* L12 MnPt3 (space group Pm-3m), (111) slab, 4.5 Å film: PBEsol computed band gap 0.00 eV
* ZrSi3O8 (space group P2/m): GW (G₀W₀@PBEsol) computed band gap 3.35 eV
* rhombohedral RuRh (space group R-3m), (11-20) slab, 8.1 Å film: r²SCAN computed band gap 0.00 eV
* cubic AlIn3P4 (space group P-43m): WC computed band gap 1.23 eV [experiment: AlIn3P4 (alloy, P63mc): band gap = 2.05 eV (nanostructure, 300 K, cathodoluminescence)]
* orthorhombic InGaAlSb3 (space group Imm2): HSE06@PBE computed band gap 0.88 eV
* monoclinic Bi2Sb2SeTe5 (space group P2/m), sheet, 2 layers: HSE06 computed band gap 0.66 eV
* orthorhombic PbSnSTe (space group Pmmn): PBE computed band gap 0.00 eV
* monoclinic Hf2ZrC3 (space group P2/m): r²SCAN computed band gap 0.00 eV
* wurtzite CuCl (space group P63mc), (11-20) surface, 7.7 Å film: LDA computed band gap 1.37 eV [experiment: bulk CuCl (F-43m): band gap = 3.4 eV (direct)]
* orthorhombic Ge3Si5 (space group Amm2): HSE06 computed band gap 1.06 eV
* ferroelectric orthorhombic ZrO2, (100) slab, 7.9 Å film: HSE06@PBE (remark: doubtful: the cells may differ in a second way, such as a distortion that only some of them made, so their differences needn't come from the stated change) computed band gap 5.48 eV [experiment: ZrO2 (phase not stated): band gap = 5.8 eV (gate oxide)]
* orthorhombic FeCoNi2B2 (space group Fmm2), (110) slab, 5.4 Å film: PBE computed band gap 0.00 eV